With PW91, we obtain for NiCo₃Si₈ [Cmmm, no. 65] (at 8 GPa) a calculated band gap of 0.00 eV.
With r2SCAN, we obtain for GaLuPAs [Pmm2, no. 25] a calculated band gap of 0.48 eV.
With RPBE, we obtain for a nanosheet of NiTe (+2.4% biaxial strain in its plane) a calculated band gap of 0.00 eV.
Calculations on Sn₄Ni₃ [C2/m, no. 12] with r2SCAN yield a calculated band gap of 0.00 eV. In the lab, it shows a band gap of 0 eV (metallic, no gap).
With HSE06, we obtain for a sheet of WS2 a calculated band gap of 2.52 eV.
Calculations on hexagonal H₂CdO₂ with HSE06 yield a calculated band gap of 3.32 eV. Experiment gives H2CdO2 (P-3m1) a band gap of 4.45 eV (nanostructure, 40 nm, optical absorption).
With PBE+D3(BJ), we obtain for NbZrHfN₃ [P3m1, no. 156] a calculated band gap of 0.00 eV.
With HSE06@PBE, we obtain for RbCdF3 [Pm-3m] (-0.75% biaxial strain in the (110) plane) a calculated band gap of 5.07 eV.
With LDA, we obtain for GaB₂N₂Sb [P3m1, no. 156] a calculated band gap of 0.00 eV.
With HSE06@PBE, we obtain for MoWO₆ [P42₁2, no. 90] a calculated band gap of 2.11 eV.
Calculations on GaIn₃Te₂Se₂ [P3m1, no. 156] (+0.5% biaxial strain in the (0001) plane) with HSE06@PBE yield a calculated band gap of 0.69 eV.
With LDA+U, we obtain for Hf₂InAuO₆ [P4/mmm, no. 123] a calculated band gap of 0.00 eV.
Calculations on Mg2SnSiO6 [R3] with vdW-DF-C09 yield a calculated band gap of 3.27 eV.
With PBEsol, we obtain for GeTi₃O₈ [Cmmm, no. 65] a calculated band gap of 1.42 eV.
With r2SCAN, we obtain for Na2CrO4 [Cmcm] a calculated band gap of 2.89 eV.
With r2SCAN, we obtain for GaInN₂ [P3m1, no. 156] (+1.5% biaxial strain in the (0001) plane) a calculated band gap of 0.65 eV. In experiments on In0.5Ga0.5N (alloy, wurtzite, P63mc), the band gap is 1.75 eV (film, 295 K, optical absorption).
Calculations on InLaSrO₄ [I4mm, no. 107] with PBE yield a calculated band gap of 2.87 eV.
With PBEsol+D3, we obtain for Ca3PbF8 [Pm-3m] a calculated band gap of 4.99 eV.
With HSE06@PBE, we obtain for SrC₂N₂Se₂ [C2/c, no. 15] (-3.6% uniaxial strain along [001], other dimensions held) a calculated band gap of 4.17 eV.
Calculations on TiPbO₃ [Amm2, no. 38] (-3% biaxial strain in the (100) plane) with GW (G0W0 from PBE) yield a calculated band gap of 3.65 eV.
Calculations on B₆Sb [R-3m, no. 166] with HSE06@PBE yield a calculated band gap of 2.84 eV.
With SCAN, we obtain for Cd₃B₂Pb₃C₂ [P-6m2, no. 187] a calculated band gap of 0.00 eV.
Calculations on In₄Cu [Ccce, no. 68] with LDA yield a calculated band gap of 0.00 eV.
With LAK, we obtain for Zn₅CdMg₂Te₈ [R3m, no. 160] a calculated band gap of 1.64 eV.